Calculated properties

Crystal	Symmetry	System	Functional	Remark	Result	experiment
GaMnNi<sub>2</sub>	I4/mmm, tetragonal	-	r2SCAN	-	min. plasma freq. over all directions 6.07 eV; plasma frequency maximized over polarization directions 7.90 eV; square root of the Fermi-surface average of v_F² 7.69 10⁵ m/s; resistivity–mean free path product 8.9 10⁻¹⁶ Ω m²; resistivity × electron MFP, best axis 5.7 10⁻¹⁶ Ω m²; ρ × λ (worst-case axis) 12.5 10⁻¹⁶ Ω m²	-
Mg<sub>2</sub>LiNaAs<sub>2</sub>	P6<sub>3</sub>mc, hexagonal	-	r2SCAN+rVV10	-	ΔE<sub>f</sub> -0.78 eV/atom	-
TlHf<sub>2</sub>N<sub>3</sub>	R-3m, #166	-	r2SCAN+rVV10, from the optical spectrum	-	plasma frequency of the conduction electrons 3.14 eV	-
NiNb<sub>2</sub>	I4/mcm, tetragonal	-	r2SCAN	-	volume per atom 15.6 A^3/atom	-
Sr<sub>4</sub>Cl<sub>5</sub>F<sub>3</sub>	Pm, monoclinic	-	r2SCAN	-	electronic contribution to the dielectric constant 2.81; lowest optical phonon frequency 71 cm^-1; frequency of the highest phonon mode 340 cm^-1	-
TiOF	P4/mmm, tetragonal	-	PBEsol with the coupling to phonons	-	Sommerfeld coefficient 4.27 mJ/(mol K²)	-
YHI	R-3m	-	r2SCAN+rVV10	-	density 5.15 g/cm^3; energy relative to the most stable decomposition products -40 meV per atom; cohesion energy 3.90 eV/atom; DOS at the Fermi level 0.11 per eV per atom	-
PdNa<sub>2</sub>As<sub>2</sub>	Cmcm, orthorhombic	-	r2SCAN	-	density 4.40 g/cm^3; cohesion energy 2.93 eV/atom	-
SnBa<sub>3</sub>O<sub>5</sub>	I4cm, tetragonal	-	r2SCAN+rVV10	-	volume per atom 18.3 A^3/atom	-
Ba2ZnWO6	Fm-3m	-	PBEsol, at 300 K with vibrations	-	atomic volume at 300 K with phonon contributions (PBEsol) 13.37 A^3/atom	volume = 13.37 Å³/atom (diffraction)
Hf<sub>2</sub>GeTeSe	R3m, rhombohedral	-	phonons alone in r2SCAN, at 300 K	-	electron MFP at 300 K from r²SCAN 12.0 nm	-
LaTeCl	P4/nmm, tetragonal	-	an independent-particle absorption spectrum (r2SCAN+D4, shifted to HSE06's gap)	-	high-frequency dielectric constant ε<sub>∞</sub> in the independent-particle approximation 7.40; independent-particle birefringence Δn in the long-wavelength limit 0.166; long-wavelength refractive index (IPA) 2.72; theoretical absorption onset relative to the band gap 0.58 eV	-
(C<sub>4</sub>H<sub>5</sub>O<sub>2</sub>N<sub>3</sub>)(NH<sub>3</sub>)	P1, triclinic	-	HSE06+D3	-	electronic contribution to the dielectric constant 2.67; min ω<sub>opt</sub>(Γ) 73 cm^-1; top of the phonon spectrum at Γ with the LO–TO correction applied 3625 cm^-1	-
CeRbON	R3m, rhombohedral	temperature: 300	Boltzmann equation in PET-OMat (on a structure that the potential relaxed and DFT didn't)	-	phonon mean-free-path at a normalised accumulated thermal conductivity of 0.5 at 300 K (Peierls–Boltzmann equation, ML interatomic potential) 10.4 nm	-
rosiaite-type CaSb<sub>2</sub>O<sub>6</sub>	-	-	a calculation of effective masses (r2SCAN on HSE06's structure, without spin-orbit coupling)	-	hole effective mass in the lightest direction 2.58 m₀; largest principal effective mass of holes 8.31 m₀; vertical energy spacing from the valence band edge to the next band below 0.49 eV; minimum energy separation to the next conduction band for states near the CBM 3.01 eV; minimum splitting between the top two valence bands near the VBM 0.13 eV	-
FeF<sub>2</sub>	Pbca, orthorhombic	-	r2SCAN+U	-	theoretical minimum direct band gap 2.98 eV	-
RuMnP	P-62m, hexagonal	-	r2SCAN, from the Fermi surface	-	average plasma frequency 3.03 eV	-
CsCl-type BeTi	-	-	PBEsol with the coupling to phonons	-	Sommerfeld coefficient 1.14 mJ/(mol K²)	-
GaCaN	P4/nmm, tetragonal	-	PBEsol	-	bulk resistivity at room temperature 13.5 μΩ cm	-
CsHfOF3	Pmmm	-	r2SCAN, of the electrons alone, at long wavelengths	-	linear birefringence 0.197; index of refraction 1.616	-
Li2AgB	P-3m1	-	r2SCAN	-	volume per atom 13.9 A^3/atom	-
CoRaNaH<sub>6</sub>	F-43m, cubic	-	r2SCAN, of the electrons alone, at long wavelengths	-	index of refraction 1.859; linear birefringence 0.000	-
Nb<sub>4</sub>LaO<sub>6</sub>	P4/mmm, tetragonal	-	r2SCAN	-	density 7.20 g/cm^3; cohesion energy 6.89 eV/atom; DOS at the Fermi level 0.38 per eV per atom	-
CdMgS<sub>2</sub>	Pna2<sub>1</sub>, orthorhombic	-	r2SCAN	-	E<sub>b</sub> (lowest exciton, electronic + ionic screening) 0.0645 eV; ground-state exciton radius with lattice screening 15.2 Å; phonon energy at which the cumulative ionic screening reaches 90% of its total 49 meV; relative reduction in the lowest exciton's binding energy due to phonon screening 46 %; direct exciton binding energy relative to the highest polar optical phonon energy 1.32	-
ZnAsSe3	R-3	-	r2SCAN+rVV10, averaged at 300 K	-	direction-averaged hole mass 0.83 m₀	-
Nb6Cu5Ga2	P212121	-	r2SCAN	-	density 8.77 g/cm^3; energy relative to the most stable decomposition products 15 meV per atom; cohesion energy 5.07 eV/atom; DOS at the Fermi level 0.69 per eV per atom	-
Sb<sub>2</sub>Te<sub>3</sub>	P-3m1, trigonal	-	r2SCAN+D4	-	volume per atom 33.6 A^3/atom	Sb2Te3 (R-3m): volume = 31.97 Å³/atom (302 K, diffraction)
MoNbAgO<sub>6</sub>	Cm, monoclinic	-	r2SCAN	-	theoretical Kane energy E<sub>P</sub> of the lowest direct interband transition 0.05 eV	-
LaSBr	P4/nmm, tetragonal	-	PBE	without LO-TO splitting	highest phonon wavenumber at q = 0 (without LO–TO splitting) 272 cm^-1	-
TiMgCl<sub>6</sub>	R-3, rhombohedral	-	r2SCAN+rVV10	-	density 2.69 g/cm^3; energy relative to the most stable decomposition products 61 meV per atom; cohesion energy 3.79 eV/atom	-
delta-MoN	P63mc	-	r2SCAN, for the best-conducting or the mean polarisation	above a zero of ε1 at 2.11 eV that is too damped to count	E<sub>pl</sub> of the lowest plasmon mode (best-conducting or average polarization) 13.46 eV	-
Tc3As7	Im-3m	-	PBEsol	-	mean linear thermal expansion coefficient at 300 K (full QHA, PBEsol) 7.4 ×10⁻⁶ K⁻¹; PBEsol thermal expansion mode cancellation ratio −α<sub>neg</sub>/α<sub>pos</sub> at 300 K 0.0 %; PBEsol thermal expansion mismatch with 8 × 10⁻⁶/K (average linear coefficient from 300 to 1000 K) 0.3 ×10⁻⁶ K⁻¹	-